Simulation summary

| compound | symmetry | system | measured | method | remark | result |
|---|---|---|---|---|---|---|
| GdH₂NO₅ | #4 | - | - | r²SCAN | - | lattice parameter along the a axis 6.323 Å; c 7.733 Å; β 96.50 ° |
| GeLi₂PbS₄ | #121 | - | - | rev-vdW-DF2 | - | volume 21 Å³ per atom |
| monoclinic CuO | #15 | - | highest zone-centre phonon = 625 cm⁻¹ (monoclinic (tenorite), powder, 300 K, Raman spectroscopy) | vdW-DF3-opt2 | without LO-TO splitting | top zone-centre optical mode 528 cm^-1 |
| S₃TaTl | #62 | - | volume = 22.97 Å³/atom (diffraction) | revTPSS | - | volume 23 Å³ per atom |
| BaHgSe₂ | #26 | geometry: r2SCAN-rVV10 | band gap = 1.56 eV (optical diffuse reflectance spectroscopy) | G0W0 from r²SCAN | - | theoretical VBM–CBM gap 1.9 eV |
| C14 Mn₂Ti | - | - | - | vdW-DF3-opt2 | - | Ti spin moment 0.00 μB; Mn spin moment 0.00 μB |
| rock salt BrLi | - | - | refractive index = 1.778 (cubic, single crystal, at 1000 nm, 298 K) | B3LYP | of the electrons alone, at long wavelengths | optical refractive index 1.77; birefringence 0.000 |
| In6S7 | P21/m | - | - | r²SCAN+D3 | - | ΔHf -0.7 eV atom⁻¹ |
| alpha-F₂HK | - | - | a = 5.67, c = 6.81 Å (tetragonal) | vdW-DF2 | - | lattice parameter along the a axis 5.717 Å; c 6.817 Å |
| Tl4CdI6 | P4/mnc | on the r2SCAN+rVV10 structure | band gap = 2.8 eV (direct) | PBE0 | - | theoretical minimum direct band gap 3.23 eV |
| InPd | #221 | - | - | BEEF-vdW | - | compressional wave velocity vp 3.61 km/s; vT 1.61 km/s; Debye temperature (ΘD) 202 K |
| NiO₄S | #63 | - | formation enthalpy = -213 kcal/mol (298 K, dissociation pressure) | BLYP | - | ΔHf -1.1 eV atom⁻¹ |
| EuGeLi₂S₄ | #121 | structure relaxed at the r²SCAN level | - | LC-ωPBE | - | theoretical minimum direct band gap 7.25 eV |
| beta-Mo₂N | - | - | - | vdW-DF3-opt2 | - | second-order elastic constant C33 404 GPa; second-order elastic constant C44 56.1 GPa; second-order elastic constant C66 153 GPa |
| P2Se5 | P21/c | - | volume = 26.97 Å³/atom (295 K, diffraction) | optB86b-vdW | - | volume 26 Å³ per atom |
| Cl₄OW | #79 | - | volume = 23.94 Å³/atom (diffraction) | HSE06 | - | volume 30 Å³ per atom |
| corundum-type Mg₄O₉Ta₂ | - | - | - | PBE0 | the highest polar mode's | TO phonon wavenumber at the Brillouin zone centre 777 cm^-1 |
| As₂Mn₂Sr | #164 | - | ordered moment = 3.6 μB (trigonal CaAl2Si2-type, for Mn, neutron diffraction) | LDA | - | Mn spin moment 2.74 μB |
| livingstonite HgS₈Sb₄ | - | - | - | PBE | of the electrons alone, at long wavelengths | optical refractive index 3.22; birefringence 0.785 |
| cyanospinel C₄K₂N₄Zn | - | - | - | B3LYP | - | bulk modulus 17 GPa |
| CsO₆ScSe₂ | #62 | - | optical gap = 5.2 eV (298 K, UV-vis diffuse reflectance) | r²SCAN+D3 | - | theoretical VBM–CBM gap 4.8 eV |
| H₃InO₃ | #148 | - | H3InO3 (Im-3): formation enthalpy = -895 kJ/mol, or -1.33 eV/atom (298 K) | vdW-DF2 | - | ΔHf -1.3 eV atom⁻¹ |
| diamond-cubic Ge | - | - | C44 = 68.3 GPa (diamond, 298 K, ultrasound) | revTPSS | - | second-order elastic constant C33 115 GPa; second-order elastic constant C44 60.5 GPa; second-order elastic constant C66 60.5 GPa |
| NaCl-type AsGd | - | - | volume = 25.08 Å³/atom (diffraction) | r²SCAN | - | volume 26 Å³ per atom |
| hcp Sc | #194 | - | a = 3.296, c = 5.275 Å (diffraction) | r²SCANh | - | lattice parameter along the a axis 3.286 Å; c 5.349 Å |
| magnetite (Fe3O4) | Fd-3m | - | formation enthalpy = -1118 kJ/mol (cubic) | rev-vdW-DF2 | - | ΔHf -1.4 eV atom⁻¹ |
| As₂Zn₃ | #137 | - | a = 8.34 Å (tP40) | vdW-DF-cx | - | lattice parameter along the a axis 8.308 Å; c 11.673 Å |
| O₈Te₃Zr | #206 | - | a = 11.308 Å (293 K, diffraction) | PBE+D3 | - | lattice parameter along the a axis 11.271 Å |
| sylvanite (AgAuTe₄) | - | - | - | HSE06 | - | second-order elastic constant C33 74.4 GPa; second-order elastic constant C44 14.3 GPa; second-order elastic constant C66 22.4 GPa |
| CaO₄W | #88 | structure relaxed at the r²SCAN level | - | PBE0 | - | theoretical VBM–CBM gap 6.5 eV |
| BaF₄Fe | #36 | - | - | r²SCAN0 | - | theoretical minimum direct band gap 5.03 eV |
| covellite CuS | - | - | cohesive energy = 3.473 eV per atom (298 K) | r²SCAN+rVV10 | - | E_coh 3.89 eV atom⁻¹ |